DFT results

With HSE, we obtain for Sb2Si3O9 in No. 176 a calculated energy band gap of 5.5 eV.
Calculations on AlSb in No. 216 with r2SCAN+rVV10 yield a magnetic moment per atom of 0.0 Bohr magnetons per atom.
Calculations on BiYAg2S4 in No. 166 with GGA-PBE yield a calculated Eg^dir of 1.21 eV.
Calculations on PbGeTeO6 in No. 149 (temperature: 300) with Boltzmann equation in PET-OMat (on a structure that the potential relaxed and DFT didn't) yield an average lattice thermal conductivity at room temperature from the Boltzmann transport equation with a machine-learned potential of 4.40 W/m·K, a lattice thermal conductivity (LTC) along the highest-LTC direction, MLFF-based BTE, 300 K of 5.50 W/m·K, a MLIP-BTE phonon thermal conductivity at room temperature, minimised over all directions of 2.30 W/m·K, a max-to-min anisotropy ratio of the phonon thermal conductivity at room temperature from BTE calculations with a machine-learned force field of 2.34, a directionally averaged lattice thermal conductivity κL of the isotopically pure crystal at room temperature from the phonon BTE with an ML potential of 4.50 W/m·K and a MLIP-predicted mean relative line width of the phonon modes at room temperature from the Peierls-Boltzmann equation of 1.5 %.
When KSCN (Pbcm) is measured, the volume is 20.93 Å³/atom (diffraction). With r²SCAN, we obtain for KSCN in No. 6 a mean atomic volume of 23 Å3/atom.
Calculations on Ga4HgAs4Se in No. 160 with r2SCAN+rVV10 yield a magnetic moment per atom of 0.0 Bohr magnetons per atom.
Calculations on cryolite (AlNa3F6) with HSE06, on the structure from r2SCAN+rVV10 yield an ion-clamped dielectric constant from the HSE06 hybrid functional of 1.81.
Calculations on PdNiH2 in No. 141 with r²SCAN yield a mean atomic volume of 8 Å3/atom.